Calculated properties

Crystal  Space group  System  Method  Position of the strongest Raman peak between 100 and 400 cm⁻¹ [cm^-1]  Raman scattering efficiency of the strongest peak in the 100–400 cm⁻¹ range [10⁻⁹ per cm and steradian]  Total Raman efficiency S_tot in the 100–400 cm⁻¹ window without LO lines [10⁻⁹ per cm and steradian]  Area of the dominant Raman band in the 100–400 cm⁻¹ window normalised to the whole-spectrum area [%]  ω_max(Γ) without LO-TO splitting [cm^-1]  measured
Na2C2O4  I41/amd  window: 100 400  DFT-PBEsol  118  84.7  99.2  55  1581  Na2C2O4 (P21/c): highest zone-centre phonon 1643 cm⁻¹ (Raman microprobe)